orthorhombic YF3 [Pnma]
functional: HSE06
calculated bandgap: 10.26 eV

La2Mo3O12 [C2/c]
functional: DD-r2SCANH with spin-orbit coupling
calculated bandgap: 6.24 eV
lab value: band gap 3.6 eV (crystalline La2Mo3O12 with isolated MoO4 tetrahedra, powder, diffuse reflectance)

Co2Ga4GeZn [P2]
functional: r2SCAN+rVV10
calculated bandgap: 0.00 eV

ClInS [R3m]
functional: HSE06+D3
calculated bandgap: 3.40 eV

AlGaLi2S5Zn [C2]
functional: r2SCAN+rVV10
calculated bandgap: 3.48 eV

C2LiS2TaZr2 [P63mc], non-spin-polarized
functional: r2SCAN
calculated bandgap: 0.00 eV

AcH2N2Na [C2/m]
functional: PBE0
calculated bandgap: 3.58 eV

Br5GdK2 [Pnma]
functional: HSE06
calculated bandgap: 5.07 eV

Bi4GeSe7 [P-3m1]
functional: HSE06
calculated bandgap: 0.90 eV

Li2Mo3Te4 [P-1]
functional: HSE06
calculated bandgap: 1.39 eV

As2Cd2Li4S [P-3m1]
functional: HSE06
calculated bandgap: 1.62 eV

Cd2Cu3Ge [P4132]
functional: revTPSS
calculated bandgap: 0.00 eV

F12InK3Zn4 [Im-3m]
functional: r2SCAN+rVV10
calculated bandgap: 4.13 eV

Ga18Ni8PtS36 [C2/m]
functional: HSE06
calculated bandgap: 0.84 eV

Al2HgO4 [Fd-3m]
functional: HSEsol
calculated bandgap: 2.97 eV

Ga10Ge9N26Zn6 [P3]
functional: HSE06
calculated bandgap: 2.94 eV